DFT results

When the Zr-Pd-Ga compound Zr$_{2}$Pd$_{3}$Ga$_{4}$ (Cmce) is calculated with r2SCAN, the atomic volume is 16.6 Å³/atom. We ran r2SCAN+rVV10 on CsAlP$_{2}$Se$_{2}$S$_{5}$ (C2) and found that its atomic volume is 26.1 Å³/atom. When the potassium manganese chromium chloride KMnCrCl$_{5}$ (C2/c) is calculated with r2SCAN+U+rVV10, the atomic volume is 25.8 Å³/atom. When the holmium ruthenium boride Ho$_{2}$RuB$_{6}$ (Pbam) is calculated with r2SCAN, the atomic volume is 10.5 Å³/atom. When the samarium scandium silicide SmScSi (I4/mmm) is calculated with r2SCAN, the atomic volume is 23.8 Å³/atom. In the lab, it shows a volume of 23.48 Å³/atom (diffraction). When C$_{18}$H$_{14}$BrN (P1) is calculated with r2SCAN+rVV10, the atomic volume is 10.4 Å³/atom. We ran r2SCAN on the Ta-V-Ru compound Ta$_{2}$VRu$_{5}$ (Pbam) and found that its atomic volume is 14.6 Å³/atom. We ran r2SCAN on the Zr-Co-Zn compound Zr$_{4}$Co$_{3}$Zn (Pmm2) and found that its atomic volume is 17.0 Å³/atom. We ran r2SCAN on GdNi2As2 (I4/mmm) and found that its atomic volume is 16.1 Å³/atom. When the lanthanum tantalum nitride La$_{3}$TaN$_{4}$ (Pmn2$_{1}$) is calculated with r2SCAN, the atomic volume is 19.4 Å³/atom. We ran r2SCAN on the zirconium niobium antimonide ZrNb$_{2}$Sb (Cmcm) and found that its atomic volume is 20.3 Å³/atom. We ran r2SCAN on the niobium manganese boride Nb$_{2}$Mn$_{21}$B$_{6}$ (Fm$\bar{3}$m) and found that its atomic volume is 11.3 Å³/atom.